Simulation summary

Task: estimate the DFT (PBEsol) result for MgY2Ni2 (Immm) (at 1.5 GPa).
Answer: average DOS within approximately ±0.2 eV of the Fermi level 0.759 states/eV per atom

Q: What does DFT (r2SCAN) give for Ti3NbAl4 (Pm)?
A: The average DOS within approximately ±0.2 eV of the Fermi level is 0.564 states/eV per atom.

Task: estimate the vdW-DF3-opt1 result for rhombohedral Ba2AgP (R-3m, no. 166).
Answer: reciprocal of the direction-averaged inverse hole effective mass 1.042 mₑ

Q: What does r2SCAN0 give for rhombohedral Rb2K2BeAsP (R3m, no. 160) (ε_[11-20] = -2%, uniaxial)?
A: The calculated band gap is 2.33 eV.

Q: What does hybrid DFT (HSE06) give for monoclinic Be3ZnSeTe3 (Pm, no. 6) ((100)-plane biaxial strain: +2%, cell clamped out of plane)?
A: The mean nearest-neighbour distance is 2.403 Å, the shortest Se–X distance (X in the first shell) is 2.303 Å and the distance from Se to its farthest first-shell neighbor is 2.492 Å.

Q: What does DFT (PBEsol) give for orthorhombic SrCa2O3 (Immm, no. 71) (remark: without LO-TO splitting)?
A: The top zone-centre optical mode is 534 cm⁻¹.

Q: What does rev-vdW-DF2 give for tetragonal MgTaRh2 (I4/mmm, no. 139)?
A: The average DOS within approximately ±0.2 eV of the Fermi level is 0.381 states/eV per atom and the mean Fermi speed is 5.224 10⁵ m/s.

Q: What does MACE-MPA-0 (machine-learned potential) give for TaMo6 (R-3m) (-2% biaxial strain in the (0001) plane)?
A: The V/N is 15.7 Å3/atom.

Q: What does DFT (PBEsol) give for ZrTi2Pd3Zn6 (Imm2)?
A: The longitudinal acoustic velocity (polycrystalline average) is 4.767 km/s, the transverse acoustic velocity v_T in polycrystalline form is 2.074 km/s and the Debye temperature from elastic constants is 284.4 K.

Task: estimate the GAM result for chalcopyrite silver indium selenide (I-42d, no. 122) (ε_[110] = -4.5%, uniaxial).
Answer: strain energy E_s 7.725 meV atom⁻¹ and stress along the uniaxial loading direction (positive for tension) -1.720 GPa

Q: What does MS0 give for tetragonal InB3As2Sb2 (P-4m2, no. 115) (same cell size and shape as InB3P2Sb2) (remark: doubtful: the gap is so narrow that the bands may be crossed or inverted)?
A: The calculated band gap is 0.10 eV.

Task: estimate the PET-MAD-S 1.6 (machine-learned potential) result for β-hafnium nitride chloride.
Answer: ΔH_f -2.15 eV/atom

Q: What does DFT (PBEsol) give for tetragonal TaCu2Al (P4/mmm, no. 123)?
A: The V/N is 13.6 Å3/atom.

Task: estimate the DFT (PBEsol) result for CrSbF6 (R-3) (+4.5% shear strain between [1-100] and [0001]).
Answer: min. optical phonon freq. at Γ (imag. as negative) 81.88 cm⁻¹

As measured, GaN (P63mc) has a volume of 11.52 Å³/atom (diffraction).
Task: estimate the DFT (r2SCAN) result for GaN (P63/mmc).
Answer: V/N 9.6 Å3/atom

Measurements on unstrained Ni3Al (cubic Cu3Au type (L1_2), Pm-3m) find an ordered moment of 0.075 μB (for Ni, magnetisation).
Q: What does vdW-DF2 give for gamma′-trinickel aluminide (ε_[001] = +2%, uniaxial)?
A: The average DOS within approximately ±0.2 eV of the Fermi level is 0.968 states/eV per atom, the mean Fermi speed is 2.302 10⁵ m/s, the near-E_F spin polarization is -43.95 %, the maximum local spin moment is 0.247 μB, the strain energy E_s is 1.541 meV atom⁻¹ and the stress along the uniaxial loading direction (positive for tension) is 2.182 GPa.